Calculated properties

crystal  space group  case  theory  computed band gap [eV]  observed
In₂Ga₃N₅  C2  -  HSE06@PBE  1.74  In2Ga3N5 (alloy, P63mc): band gap 2.05 eV (film, optical transmission)
Ge₂O₃H₂  R3̄  +1.5% shear, axes [112̄0] and [11̄00]  HSE06@PBE  6.05  -
TiWO₅  I4mm  under 16 GPa  B3LYP  2.53  -
Na₅H₇Se₄O₁₈  P1̄  -  DFT-PBEsol  3.31  -
coloradoite (HgTe)  -  -  PBE0  0.00  band gap 0 eV (a semimetal, at an unstated temperature)
Li3MoI6  Fm-3m  at 15 GPa  RPBE  0.00  -
HfMo₃S₈  P6̄m2  using the TiMo₃S₈ cell parameters  DFT (LDA)  0.00  -
YFe₅  P6/mmm  -2% isotropic strain within the (0001) plane  DFT-PBE  0.00  -
zinc-blende CdS  -  +4.5% shear, axes [001] and [110]  GW (G0W0 from PBEsol)  1.77  unstrained CdS (cubic, F-43m): band gap 2.5 eV (direct)
YGaAlN₃  Imm2  -  DFT-r2SCAN  1.82  -
Sn₂Ge₂SeTe₃  Pm  -0.5% isotropic strain within the (001) plane  GLLB-SC  0.57  -
InAlP₂  Cm  -  HSE06@PBE  2.22  In0.5Al0.5P (zincblende random alloy, F-43m): smallest direct gap 2.6 eV (film, low-temperature optical absorption)
SnSSe  -  2D sheet  DFT-r2SCAN  0.47  -
Ge₂SiC  P6̄m2  -  PBE0  0.00  -
NaAg4Cl5  C2/m  -  DFT-PBE  1.36  -
AlB₂  P6/mmm  +0.75% isotropic strain within the (101̄0) plane  DFT-PBE  0.00  -
CdAg  Pm3̄m  using the MgAg cell parameters  LAK  0.00  unstrained CdAg (Pm-3m): band gap 0 eV (metallic, no gap)
Zn₄SSeTe₂  P3m1  -  DFT (LDA)  0.17  -
In₃GaS₄  P3m1  using the In₃GaSe₄ cell parameters  HSE06@PBE  1.06  -
cubic SrTiO3  Pm-3m  -1.5% uniaxial strain along [001], other dimensions held  GW (G0W0 from PBE)  3.32  unstrained SrTiO3 (cubic perovskite, Pm-3m): band gap 3.3 eV (indirect, approximate)
B20 OsSi  -  -  GW (G0W0 from PBEsol)  0.83  band gap 0.34 eV (cubic)
YScB₂O₆  R3̄  +2% isotropic strain within the (0001) plane  HSE03  6.14  -
Sc₃Al₂N₅  C2/m  -  DFT-HSE06  1.77  -
Cd₂SSe  P3m1  +1% uniaxial deformation along [112̄0]  PBE0@PBE  2.31  -
VHf₂IrO₈  Imm2  under 10 GPa  DFT-PBE  0.00  -
WZ InAs  -  -1% uniaxial deformation along [11̄00]  mBJ  0.35  InAs (wurtzite, P63mc): band gap 0.48 eV (nanostructure, 10 K, polarized photocurrent spectroscopy)
Li₅HfP₃  C2/c  -1.6% isotropic strain within the (001) plane  PBE0@PBE  2.36  -
NbPt₃S₆Se₂  P2/m  -  PBE+D3(BJ)  0.00  -
ZrNBr  -  2D sheet, ε_biax = +1% in plane  HSE06@PBE  3.03  -
scheelite-type CaMoO4  I41/a  -  HSE06@PBE  5.23  band gap 4.5 eV (tetragonal scheelite, single crystal, optical absorption)
HgBe₇Te₈  Pm  -  DFT-PBEsol  1.04  -
SnSe₂  P6₂22  -  DFT-HSE06  0.87  SnSe2 (CdI2 type (C6), P-3m1): band gap 1.0 eV (indirect)